Ta2GaC MAX phase, N substitutional on C, 1 out of 8 | DFT-PBE | mean density of states in a window of roughly ±0.4 eV centred on EF 0.361 states/eV per atom
rock salt rubidium hydride (Fm-3m, cubic) | TPSS | calculated band-gap energy 3.38 eV; vs lab value: optical gap 4.91 eV (at an unstated temperature, by optical transmission)
skutterudite iridium triantimonide, neutral Sb monovacancy, supercell of 32 atoms, under antimony-rich conditions | DFT-PBEsol | defect formation enthalpy ΔHf 3.86 eV
NiAl (R-3m), (10-10) surface, 5.5 Å film | DFT-PBE | mean density of states in a window of roughly ±0.2 eV centred on EF 0.738 states/eV per atom